Calculated properties

We ran DD-RSH-CAM on monoclinic Ba3SeO6 in C2/m, #12 and found that its calculated Eg (DD-RSH-CAM) is 6.28 eV.

When orthorhombic MgSiAsP in I212121, #24 is calculated with DD-RSH-CAM with spin-orbit coupling, the calculated energy band gap is 2.00 eV.

When Cs2Pb2Se3 in C2/c is calculated with r2SCAN+rVV10, the calculated smallest valence-to-conduction band separation at the same k-point is 1.42 eV.

We ran r2SCAN meta-GGA on trigonal LiScTe2 (lithium scandium telluride) in P-3m1, #164 and found that its total magnetic moment per atom is 0.00 Bohr magnetons per atom.

When monoclinic Hg11Cd12CrO24 (mercury cadmium chromium oxide) in Cm, #8 is calculated with r2SCAN meta-GGA (remark: the magnetic order is undecided), the total magnetic moment per atom is 0.08 Bohr magnetons per atom.

We ran r2SCAN meta-GGA on rhombohedral LiZr4Se8 (lithium zirconium selenide) in R-3m, #166 and found that its total magnetic moment per atom is 0.00 Bohr magnetons per atom.

We ran r2SCAN meta-GGA on tetragonal CuMg2GaS4 (copper magnesium gallium sulfide) in I-42m, #121 and found that its clamped-ion permittivity ε∞ computed with the r2SCAN functional is 5.22.

We ran HSE06 hybrid DFT on triclinic DyMoO4Br in P-1, #2 (remark: 4f levels left out) and found that its calculated smallest valence-to-conduction band separation at the same k-point is 3.49 eV.

When KMoO(PO4)Cl in P4/nmm is calculated with r2SCAN+U, the maximum local magnetic moment is 0.42 μB, the magnetic polarization J is 0.00 T and the energy of the lowest non-ferromagnetic order relative to the ferromagnetic state is -2 meV per magnetic atom. Experimentally, KMoO(PO4)Cl (C2/m) has an ordered moment of 0.54 μB (for Mo, 1.5 K, neutron powder diffraction).

When monoclinic TlAcO3 (thallium actinium oxide) in P21/m, #11 is calculated with GW (G₀W₀@r2SCAN), the calculated energy band gap is 2.73 eV.

We ran the study of a defect (r2SCAN+rVV10, against HSE06's band edges) on a Fe substitutional on In in InAs (indium arsenide) and found that its defect formation enthalpy at mid-gap EF under the growth conditions most favourable to the defect is 1.05 eV.

When orthorhombic Y3O4Br(100) surface in Cmcm, #63 is calculated with r2SCAN meta-GGA, the E_surf is 0.97 J/m².

We ran r2SCAN+rVV10 on rhombohedral ordered GeTe0.875Se0.125 in R3m, #160 and found that its theoretical density is 6.02 g/cm3, its formation energy with respect to competing phases is 37 meV/atom and its E_coh per atom is 3.35 eV atom⁻¹.

When A-site-ordered perovskite HoCu3Fe4O12(310) surface in Im-3, #204 is calculated with r2SCAN meta-GGA, the E_surf is 1.38 J/m².

When B2 RhGa(210) surface in Pm-3m, #221 is calculated with r2SCAN meta-GGA, the E_surf is 1.52 J/m².

We ran the study of doping limits (r2SCAN, against HSE06's band edges) on NdSmS3 in Pnma and found that its n-type doping limit below the conduction band minimum is -1.46 eV and its lowest Fermi level attainable by p-type doping, referenced to the VBM is 0.15 eV.

We ran r2SCAN meta-GGA on the (10-17) surface plane of rhombohedral KZrS2 (potassium zirconium sulfide) in R-3m, #166 and found that its E_surf is 0.44 J/m².

We ran r2SCAN+U+rVV10 on the (001) surface plane of monoclinic Y5Mo2O12 (yttrium molybdenum oxide) in C2, #5 (remark: may be polar) and found that its E_surf is 1.66 J/m².

When monoclinic InNb3O9 (indium niobium oxide) in P21, #4 is calculated with r2SCAN meta-GGA, the B0 is 99 GPa.

We ran r2SCAN meta-GGA on tetragonal intermetallic NpPd5Al2 in I4/mmm, #139 and found that its calculated energy band gap is 0.00 eV. Experimentally, it has a band gap of 0 eV (ZrNi2Al5 type, a metal, no gap).

We ran HSE06 hybrid DFT on tetragonal YBiOSe2 in P4/nmm, #129 and found that its calculated energy band gap is 1.02 eV.

We ran r2SCAN meta-GGA on the (101) surface plane of orthorhombic HfZrSb (hafnium zirconium antimonide) in Pnma, #62 and found that its E_surf is 1.40 J/m².

When the (001) surface plane of monoclinic K2Ti2O5 (potassium titanium oxide) in C2/m, #12 is calculated with r2SCAN meta-GGA, the ionisation energy is 5.31 eV.

We ran a fit to the RPA's screening (on r2SCAN's bands) on orthorhombic DyBiSe3 (dysprosium bismuth selenide) in Pnma, #62 and found that its range-separation parameter is 1.23 Å⁻¹.

We ran r2SCAN meta-GGA on K2Sn2O3 in I213 and found that its total magnetic moment per atom is 0.00 Bohr magnetons per atom.

When Cs2NaMoCl6 double perovskite is calculated with r2SCAN+U+rVV10, the calculated energy band gap is 3.50 eV.

We ran r2SCAN+D4 on La4Ir2Te in R-3m and found that its theoretical density is 8.04 g/cm3, its formation energy with respect to competing phases is 20 meV/atom and its DOS(EF) is 0.38 per eV per atom.

We ran r2SCAN meta-GGA on Mn4GeP in Pnma and found that its theoretical density is 6.44 g/cm3, its formation energy with respect to competing phases is 2 meV/atom, its E_coh per atom is 3.75 eV atom⁻¹ and its DOS(EF) is 0.31 per eV per atom.

We ran r2SCAN meta-GGA on the (112) surface plane of orthorhombic VW2B4 (vanadium tungsten boride) in Immm, #71 (remark: on (112), O next to W, H to B and W) and found that its Ea(H2O* dissociation, r2SCAN) is 0.82 eV, its TS energy for H2O bond scission calculated with the r2SCAN meta-GGA is -0.04 eV and its EFS(H2O dissociation, adjacent fragments, r²SCAN) is -0.97 eV.

We ran r2SCAN+rVV10 on a B interstitial in monoclinic Sc3In2Te6 (scandium indium telluride) in C2/m, #12 and found that its binding energy of an extra boron atom to the host lattice is -2.28 eV, its relaxation volume of one B interstitial is 41.4 Å^3 and its change in total magnetic moment of the cell on adding one B atom is 0.00 μB.

When Bi7V8ReO32 in P1 is calculated with r2SCAN meta-GGA (remark: the magnetic order is undecided), the maximum local magnetic moment is 1.16 μB, the magnetic polarization J is 0.07 T and the energy of the lowest non-ferromagnetic order relative to the ferromagnetic state is 0.0 meV per magnetic atom.

When tetragonal TbCuSb2 (terbium copper antimonide) in P4/nmm, #129 is calculated with RPBE (remark: −0.03 eV on another face), the RPBE ΔE_ads(*H) is -0.42 eV.